Calculated properties

When tetragonal MnNi6Pt (P4/mmm, no. 123) is calculated with MACE-MPA-0 (machine-learned potential), the formation energy is -0.08 eV per atom.

When orthorhombic Cd4PTe2Br (Pmm2, no. 25) (uniaxially strained by +1.6% along [100]) is calculated with GLLB-SC, the hole mass (harmonic mean over directions) is 0.380 m_e.

In experiments on ZnO (P63mc), the volume is 11.90 Å³/atom (293 K, diffraction). We ran TPSS on B4 zinc oxide and found that its volume is 12.2 Å³ per atom.

When tetragonal ordered Hf0.5Zr0.5B (P4/mmm, no. 123) is calculated with GGA-PBE (remark: without LO-TO splitting), the highest zone-center phonon is 542 cm⁻¹.

When orthorhombic ordered Sn0.5Ge0.25Si0.25 (Pmm2, no. 25) (+1.5% (100) biaxial strain) is calculated with GGA-PBEsol, the volume is 28.2 Å³ per atom.

When orthorhombic NbRu3O8 (Cmmm, no. 65) (+1% (100) biaxial strain) is calculated with GGA-PBE, the volume is 11.2 Å³ per atom.

We ran r²SCAN on tetragonal Rb2CsScF6 (I4/m, no. 87) and found that its electron effective mass is 0.52 electron masses.

We ran HSEsol on rhombohedral BaFe2TiO6 (R3, no. 146) (uniaxially strained by -1% along [0001]) and found that its theoretical band gap is 3.13 eV.

When trigonal EuSnNSb (P3m1, no. 156) is calculated with PW91, the mean Fermi velocity is 4.212 10⁵ m/s and the largest spin moment on one atom is 7.248 μB.

When tetragonal MoGeSi (I4mm, no. 107) is calculated with GGA-PBEsol, the density of states within about 0.2 eV of the Fermi level is 0.124 states/eV per atom.

When trigonal ordered Ga0.5Al0.5N (P3m1, no. 156) is calculated with LAK, the electron effective mass is 0.30 electron masses.

When RuSi (P63/mmc) (started as wurtzite) is calculated with MACE-MPA-0 (machine-learned potential), the energy relative to the P213 structure is 570.4 meV/atom.